Computed values

We ran the Boltzmann equation for a metal (on r2SCAN's electron-phonon coupling, with PBEsol's spin-orbit correction) on LaHfPd6 (Fm-3m) (spin-orbit: if heavy) and found that its phonon-limited resistivity at 300 K is 6.13 μΩ cm, its phonon-limited resistivity at 300 K along the best direction in r2SCAN, with any correction for spin-orbit coupling is 6.13 μΩ cm, its ratio of the highest to the lowest resistivity by direction in r2SCAN, with any correction for spin-orbit coupling is 1.00, its mean free path of electrons at 300 K in r2SCAN, with any correction for spin-orbit coupling is 49.3 nm, its Drude lifetime of the electrons at 300 K in r2SCAN, with any correction for spin-orbit coupling is 53.4 fs and its resistivity at 300 K of a square wire 8 nm wide in r2SCAN, with any correction for spin-orbit coupling is 19.4 μΩ cm.
When Sr4BiNTe (P4/nmm) (temperature: 600, carriers: holes, doping: 19) is calculated with DFT-r2SCAN, the ratio of the best axis's peak power factor with holes at 600 K by AMSET to the worst axis's at that doping is 12.2, the peak figure of merit with holes at 600 K for an assumed lattice is 0.20, the holes' deformation potential is 1.3 eV and the electronic permittivity, as AMSET was given it is 7.0.
When AgIn5Se4S4 (P-42m) is calculated with DFT-HSE06, the complexity factor of the holes in HSE06 is 6.3, the hole mass in HSE06, in the lightest direction is 0.76 mₑ, the least vertical distance from the holes' band to the next, near its edge, in HSE06 is 0.01 eV, the assured complexity factor of the holes in HSE06 is 5.4 and the assured density-of-states mass of the holes in HSE06 is 3.40 mₑ.
We ran DFT-r2SCAN on MgBeSn2P4 (I-4) and found that its volume is 22.3 Å³/atom.
When Hf3C2O (Immm) is calculated with DFT-r2SCAN, the density is 12.98 g/cm³, the cohesive energy is 7.86 eV/atom and the states at Fermi level is 0.24 per eV per atom.
Experiment gives SrAg2MnV2O8 (C2/c) a volume of 13.45 Å³/atom (diffraction). When SrAg2MnV2O8 (C2/c) is calculated with r2SCAN+U, the volume is 13.5 Å³/atom.
We ran AMSET without the carriers' screening of phonons (r2SCAN's bands fitted to HSE06's, with spin-orbit coupling) on MgIn2O4 (P4122) (temperature: 900, bands: hse06, carriers: electrons, doping: 19) and found that its Seebeck coefficient with 10¹⁹ electrons per cm³ at 900 K by AMSET is -259 μV/K, its peak power factor with electrons at 900 K by AMSET is 2.8 μW/(cm K²), its peak power factor with electrons at 900 K by AMSET along the best axis is 2.8 μW/(cm K²), its ratio of the best axis's peak power factor with electrons at 900 K by AMSET to the worst axis's at that doping is 1.0 and its peak figure of merit with electrons at 900 K for an assumed lattice is 0.20.
When Cu2MgSiSe4 (Pmn21) is calculated with Boltzmann equation in r2SCAN, the share of the lattice thermal conductivity that is tunnelling between modes at 300 K by the Boltzmann equation in r2SCAN is 3.62 %, the ratio of the best direction's lattice thermal conductivity to the worst's at 300 K by the Boltzmann equation in r2SCAN is 1.21, the lattice thermal conductivity in its worst direction at 300 K by the Boltzmann equation in r2SCAN is 3.07 W/(m K), the mean width of the phonons, as a share of their frequency, at 300 K by the Boltzmann equation in r2SCAN is 2.34 % and the mean lattice thermal conductivity at 300 K by the Boltzmann equation in r2SCAN is 3.50 W/(m K).
We ran DFT-r2SCAN on a (001)-oriented surface of La4O4Se2S (Amm2) and found that its surface energy is 0.76 J/m2.
We ran r2SCAN+rVV10 on Nb4SiTe4 (Pbam) and found that its width of the hyperbolic range of photon energy is 0.00 eV, its chroma C* is 2, its lightness L* is 69.7, its redness a* is -2, its yellowness b* is 0.0 and its share of sunlight that a flat surface absorbs is 58 %.
When ordered ZnSn0.5Si0.5N2 (Pmn21) is calculated with DFT-HSE06, the energy of formation is -0.41 eV/atom.
We ran DFT-r2SCAN on antiperovskite La3AlN (Pm-3m) and found that its width of the hyperbolic range of photon energy is 0.00 eV, its chroma C* is 7, its lightness L* is 79, its redness a* is 7, its yellowness b* is 2 and its least plasma energy over polarisations is 3.36 eV.
We ran r2SCAN+U on CoTi2O2(PO4)2 (P21/c) and found that its shear modulus is 57 GPa and its Young's modulus is 145 GPa.
We ran DFT-HSE06 on LiGe3SbTe5 (R3m) and found that its computed least direct gap is 1.08 eV.
When Mg2ZnS3 (Cmc21) (temperature: 300) is calculated with Boltzmann equation in r2SCAN+rVV10, the mean lattice thermal conductivity at 300 K by the Boltzmann equation in r2SCAN is 13.81 W/(m K), the lattice thermal conductivity in its worst direction at 300 K by the Boltzmann equation in r2SCAN is 12.42 W/(m K), the ratio of the best direction's lattice thermal conductivity to the worst's at 300 K by the Boltzmann equation in r2SCAN is 1.26, the mean width of the phonons, as a share of their frequency, at 300 K by the Boltzmann equation in r2SCAN is 0.92 % and the share of the lattice thermal conductivity that is tunnelling between modes at 300 K by the Boltzmann equation in r2SCAN is 1.25 %.
We ran DFT-HSE06 on ZnAlAsSe (R3m) and found that its lattice thermal conductivity along a at 300 K by the Boltzmann equation in HSE06 is 18.97 W/(m K), its lattice thermal conductivity along b at 300 K by the Boltzmann equation in HSE06 is 18.97 W/(m K), its lattice thermal conductivity along c at 300 K by the Boltzmann equation in HSE06 is 16.09 W/(m K), its free path beyond which half of the heat is carried at 300 K by the Boltzmann equation in HSE06 is 93.1 nm, its mean lattice thermal conductivity with one isotope of each element at 300 K by the Boltzmann equation in HSE06 is 18.84 W/(m K) and its share of the heat-carrying phonons' scattering that is by four-phonon collisions at 300 K by the Boltzmann equation in HSE06 is 12.0 %.
We ran r2SCAN+U, with HSE06's ε∞ on C-type iron(III) metaphosphate and found that its static permittivity is 7.0.
When Ag2GeTeS2 (Cc) (bands: hse06, direction: fastest, kelvin: 300, field: 100, length: 50) is calculated with ensemble Monte Carlo (on r2SCAN's valleys corrected by HSE06), the maximum drift velocity of electrons is 1.46 10⁷ cm/s, the field at which electrons reach 90% of their maximum velocity is 16 kV/cm, the field at the electrons' peak velocity is 23 kV/cm, the fall of the electrons' velocity between the field of its maximum and twice that field is 32 %, the drift velocity of electrons at 100 kV/cm is 0.52 10⁷ cm/s and the mean energy of electrons at 100 kV/cm is 0.449 eV.
When a (100)-oriented surface of SrPd4As2 (P42/mnm) is calculated with DFT-r2SCAN, the work function is 2.96 eV.
We ran DFT-r2SCAN on Y3AlS6 (Pnnm) and found that its volume is 20.1 Å³/atom.
When wurtzite-derived Mg2PN3 is calculated with DFT-HSE06, the energy of formation is -1.02 eV/atom.
When KZn4SbO7 (P63mc) is calculated with DFT-r2SCAN, the lattice thermal conductivity in its best direction at 300 K by the Boltzmann equation in r2SCAN is 4.78 W/(m K).
When Bi2Ge2O7 (C2/m) is calculated with DFT-HSE06, the energy of formation is -1.46 eV/atom.
We ran DFT-HSE06 on LaHCl2 (P63/mmc) and found that its computed least direct gap is 5.69 eV.